Simulation summary

According to PBEsol, tetragonal B$_2$PAs (I-42d) (-0.8% uniaxial strain along [001]) has an atomic volume of 12.5 Å3/atom.
According to HSE06, triclinic Cu$_3$Na$_3$As$_2$Se$_2$S$_6$ (P1) has a theoretical direct band gap of 1.859 eV.
According to PBEsol, MnIr2In4 (R-3m) (remark: not the ground state) has a net spin moment of 0.48 μB per atom.
At the rev-vdW-DF2 level, rhombohedral COSe (R3m) shows an incompressibility of 6 GPa.
At the PBEsol level, tetragonal Pd$_2$PuSi$_2$ (I4/mmm) (+1.6% biaxial strain in the (110) plane) shows a lattice strain perpendicular to the (110) planes of -2.095 %.
At the SevenNet-0 (machine-learned potential) level, Sr5Bi2OTe (P4/mmm) shows an elastic stiffness c44 of 5.55 GPa, a Poisson's ratio ν$_H$ in the Hill approximation of 0.349, an aggregate compressional wave velocity V$_P$ of 3.045 km s⁻¹, a S-wave velocity of the polycrystalline material of 1.466 km s⁻¹ and a θ$_D$ from the mean sound velocity of 151.6 K.
At the r2SCAN level, cubic SnIrMnHf (F-43m) shows a directional harmonic mean hole mass ⟨1/m$_h$*⟩⁻¹ of 0.284 m_0, a Voigt–Reuss–Hill shear modulus of 112.3 GPa, a Young's modulus (Voigt–Reuss–Hill average) of 286.1 GPa, an elastic stiffness c11 of 348.1 GPa and an elastic stiffness c12 of 141.5 GPa.
According to vdW-DF2, rhombohedral BaB$_2$PbO$_6$ (R-3) has a theoretical bandgap energy of 1.15 eV.
At the PBEsol level, hexagonal Cu$_2$LuYSi$_2$ (P-6m2) (on the lattice of LuScCu2Si2) shows an average nearest-neighbor distance of 2.519 Å and an average distance from the Y site to its 12 nearest neighbors of 2.940 Å.
At the PBEsol level, hexagonal PdCaO$_3$ (P6$_3$mc) shows a frequency of the lowest Γ-point optical mode (negative values denote imaginary frequencies) of -196.2 cm-1, an average electronic part of the relative permittivity of 5.679 and a mean long-wavelength refractive index of 2.383.
At the r2SCAN level, tetragonal MgLi$_3$ (I4/mmm) shows an atomic volume of 20.0 Å3/atom.
According to r2SCAN, tetragonal hafnium silicon selenide (HfSiSe) (P4/nmm) (-1% biaxial strain in the (100) plane) has an energy relative to the unstrained structure of 2.638 meV/atom and a half-trace of the in-plane stress tensor (compression negative) of -2.296 GPa.
At the r2SCAN+rVV10 level, trigonal ordered ZrS$_{1.5}$Se$_{0.25}$Te$_{0.25}$ (P3m1) shows a formation energy from the elements of -1.72 eV atom⁻¹.
At the rev-vdW-DF2 level, monoclinic GaIn$_2$TeSe$_2$ (Cm) (-2% uniaxial strain along [100]) shows an energy relative to the unstrained structure of 2.079 meV/atom and a σ (uniaxial, tension positive) of -1.072 GPa.
At the r2SCAN level, Pt8SbP2 (C2/m) shows a formation energy from the elements of -0.29 eV atom⁻¹.
At the r2SCAN level, cubic NbMnSr$_2$O$_6$ (Fm-3m) shows an atomic volume of 12.5 Å3/atom.
According to r2SCAN, rhombohedral GaFe$_3$Mg$_2$ (R-3m) has a net spin moment of 1.21 μB per atom.
According to PBEsol, cubic In$_6$Mg$_2$N (Fm-3m) has a frequency of the lowest Γ-point optical mode (negative values denote imaginary frequencies) of 27.06 cm-1.
According to PBEsol, tetragonal InTlPt$_4$Hf$_4$Sb$_2$ (I-4) has a theoretical direct band gap of 0.846 eV.
At the rVV10 level, rhombohedral PbAt$_2$ (R-3m) shows an atomic volume of 45.2 Å3/atom.
At the PBEsol level, tetragonal Pb$_2$In (I4/mmm) (remark: doubtful) shows a mean Fermi velocity ⟨v$_F$⟩ of 11.45 10⁵ m/s.
According to PBEsol, hexagonal ZnCaSi (P6$_3$/mmc) (-0.75% biaxial strain in the (0001) plane) has a mean density of states in a window of roughly ±0.2 eV centred on E$_F$ of 0.264 states/eV per atom, an energy relative to the unstrained structure of 1.298 meV/atom and a half-trace of the in-plane stress tensor (compression negative) of -1.157 GPa.
According to HISS, orthorhombic Zn$_2$Co$_3$B$_2$ (Cmmm) (no spin) has a ΔE vs. the FM-initialized calculation of 907.6 meV per Co atom.
According to r2SCAN+rVV10, tetragonal In$_6$AgNiPd$_4$ (I4/mmm) has a mean density of states in a window of roughly ±0.4 eV centred on E$_F$ of 0.285 states/eV per atom.
At the MACE-MPA-0+D3(BJ) (machine-learned potential) level, trigonal SrCu$_2$Se$_2$ (P-3m1) (remark: without LO-TO splitting) shows an ω$_{max}$(Γ) of 183 cm-1.
At the HSE06 level, Co3CuN (Pm-3m) shows a frequency of the lowest Γ-point optical mode (negative values denote imaginary frequencies) of 162.7 cm-1.
According to r2SCAN, orthorhombic RuMo$_3$CN (Imm2) (-0.5% uniaxial strain along [100]) has an energy relative to the unstrained structure of 0.485 meV/atom and a σ (uniaxial, tension positive) of -2.417 GPa.
According to rev-vdW-DF2, trigonal ordered GaTe$_{0.125}$Se$_{0.5}$S$_{0.375}$ (P3m1) (at 2 GPa) has an atomic volume of 23.1 Å3/atom.
According to GLLB-SC, Mg2Cd8S6TeSe3 (Pm) (at 6 GPa) has an electron effective mass of 0.18 m_0.
According to MACE-MPA-0 (machine-learned potential), tetragonal ordered Cd$_{0.6}$Zn$_{0.4}$S (I-4m2) has an atomic volume of 23.7 Å3/atom.
According to r2SCAN, rhombohedral NiPt (R-3m) (spins alternating (0001) planes) has a mean density of states in a window of roughly ±0.4 eV centred on E$_F$ of 1.140 states/eV per atom and a largest single-site spin moment (m$_{max}$) of 0.873 Bohr magnetons. In the lab, Ni0.5Pt0.5 (alloy, Fm-3m) shows an ordered moment of 0.28 μB (for Ni, magnetic diffuse neutron scattering).
At the MACE-MPA-0 (machine-learned potential) level, La3HgO (Pm-3m) shows a frequency of the lowest Γ-point optical mode (negative values denote imaginary frequencies) of 41.30 cm-1.